Computed values

## CoBaF₄ in Cmc2₁, no. 36
PBE+U results
V/N: 15.7 A^3/atom
experimental value: volume = 15.11 Å³/atom (296 K, diffraction)

## hcp Ti
PBE+D3 results
V/N: 16.5 A^3/atom
experimental value: volume = 17.66 Å³/atom (diffraction)

## AgTi₂ in I4/mmm, no. 139
PBE results
V/N: 17.4 A^3/atom

## RhTi in P4/mmm, no. 123
RPBE results
V/N: 15.3 A^3/atom
experimental value: volume = 14.95 Å³/atom (diffraction)

## A15 GaMo₃
PBE results
V/N: 15.3 A^3/atom
experimental value: volume = 15.06 Å³/atom (30 K, diffraction)

## HgSO₄ in Pmn2₁, no. 31
HSEsol results
V/N: 12.5 A^3/atom
experimental value: volume = 12.65 Å³/atom (diffraction)

## CuN3 in I41/a
PBE results
V/N: 19.3 A^3/atom

## Al₂Li₃ in R3̄m, no. 166
vdW-DF3-opt2 results
V/N: 15.9 A^3/atom